Calculated properties

Calculations on NbWRuC₃ (space group Cm, No. 8) with PET-OMAD-S (machine-learned potential) yield an incompressibility of 323 GPa. With BEEF-vdW, we obtain for MgNb₂B₆ (space group P6/mmm, No. 191) a DOS within ~0.2 eV of E_F of 0.166 states/eV per atom. Calculations on MgSiPSb (space group I2₁2₁2₁, No. 24) with r2SCAN+D4+SOC yield a mean atomic volume of 25 Å³/atom. Calculations on PtBiTe (space group Pmn21) (+1.6% uniaxial strain along [001]) with DFT-r2SCAN (remark: without LO-TO splitting) yield a top zone-centre optical mode of 154 cm⁻¹. Calculations on beta-V2N (space group P-31m) with DFT (LDA) (remark: doubtful: it includes the strain energy of another functional's geometry) yield a formation energy per atom of -1.4 eV atom⁻¹. As measured, V2N (P-31m) has a formation enthalpy of -264.5 kJ/mol (298 K). With PET-OMAD-S (machine-learned potential), we obtain for RbK3Se2 (space group P-4m2) a mean atomic volume of 38 Å³/atom. Calculations on hexagonal zinc telluride (space group P6₃mc, No. 186) (biaxially strained by +2.4% in the (0001) plane) with evGW0@r2SCAN yield a theoretical minimum vertical band gap of 2.285 eV. Experimentally, ZnTe (P63mc) has a band gap of 2.3 eV (nanostructure, micro-photoluminescence of single nanowires at room temperature). Calculations on Sc₂CH₂ (space group P3̄m1, No. 164) with AM05 yield a mean atomic volume of 11 Å³/atom. Calculations on ordered Mg₀.₂Zn₀.₈S₀.₂Se₀.₈ (space group I4̄m2, No. 119) (uniaxial strain ∥ [001]: -2%) with DFT-HSE06 yield a mean atomic volume of 23 Å³/atom. With DFT (LDA), we obtain for Sr₂Fe₂OS₂Cl₂ (space group I4/mmm, No. 139) (uniaxial strain ∥ [001]: +2%) a DOS within ~0.2 eV of E_F of 0.538 states/eV per atom, a near-E_F spin polarization of -73.90 % and a maximum atom-resolved spin moment of 3.360 Bohr magnetons. With DFT-HSE06, we obtain for LaRuGe (space group P4/nmm, No. 129) a theoretical band gap E_g of 0.0 eV. Calculations on SrCu₃S₄ (space group Cmmm, No. 65) with DFT-r2SCAN yield a ρ of 3.838 g/cm³, an average distance from each atom to its closest neighbor of 2.377 Å, a lattice parameter a of 6.545 Å, a length of lattice vector b of 12.87 Å, a lattice constant c of 4.177 Å and an average nearest-neighbor distance around S (CN = 3) of 2.273 Å. With rev-vdW-DF2, we obtain for SrCd₄ (space group I4/mmm, No. 139) (in the unit cell of SrIn₄) a DOS within ~0.2 eV of E_F of 0.609 states/eV per atom. With GFN1-xTB (tight binding), we obtain for ZrTiMo2S8 (space group Cm) (remark: doubtful: it relaxed to a cell whose proportions differ from the given one's by over 8%) a mean atomic volume of 18 Å³/atom. With MS-PBEl, we obtain for YMn2Al2C (space group P4/mmm) a DOS within ~0.4 eV of E_F of 0.398 states/eV per atom, a near-E_F spin polarization of -24.39 % and a maximum atom-resolved spin moment of 1.347 Bohr magnetons. Calculations on ordered GaTe₀.₅S₂.₅ (space group P1, No. 1) with DFT-PBEsol yield an incompressibility of 20 GPa. Calculations on Ti2Ir2BiSb (space group P-4m2) (on the lattice of Hf2Ir2BiSb) with PET-OMAD-S (machine-learned potential) yield a lowest zone-center optical phonon frequency (negative if imaginary) of 58.68 cm⁻¹. Calculations on CsAcSeTe (space group R3m, No. 160) (uniaxial strain ∥ [0001]: -1.6%) with DFT-r2SCAN (remark: without LO-TO splitting) yield a top zone-centre optical mode of 129 cm⁻¹. With MACE-MPA-0+D3(BJ) (machine-learned potential), we obtain for SrMg₂O₃ (space group Immm, No. 71) a mean atomic volume of 12 Å³/atom. Calculations on ThSi2-type yttrium disilicide (+1.5% equibiaxial strain in (001), other strain components zero) with rev-vdW-DF2 yield a DOS within ~0.2 eV of E_F of 0.410 states/eV per atom, an energy difference ΔE with respect to the unstrained lattice of 4.859 meV atom⁻¹ and a mean in-plane normal stress in the tension-positive convention of 2.622 GPa. Calculations on ordered CdSe₀.₂₅Te₀.₇₅ (space group Amm2, No. 38) with M06-HF yield a theoretical minimum vertical band gap of 6.169 eV. With DFT-HSE06, we obtain for CdGa₂SiN₄ (space group I4̄2m, No. 121) (at p = 10 GPa) a lowest zone-center optical phonon frequency (negative if imaginary) of 157.3 cm⁻¹. With DFT-HSE06, we obtain for body-centered cubic molybdenum (uniaxial strain ∥ [001]: +1.5%) a theoretical band gap E_g of 0.0 eV. Experimentally, unstrained Mo (Im-3m) has a band gap of 0 eV (a metal, no gap). Calculations on L12 PtNi₃ (biaxially strained by +1% in the (110) plane) with DFT-r2SCAN yield a ρ of 12.81 g/cm³, an average distance from each atom to its closest neighbor of 2.541 Å, a d_min(Pt–first shell) of 2.541 Å, a longest Pt bond length in the first coordination shell of 2.587 Å and a strain component in the direction normal to (110) of -0.798 %.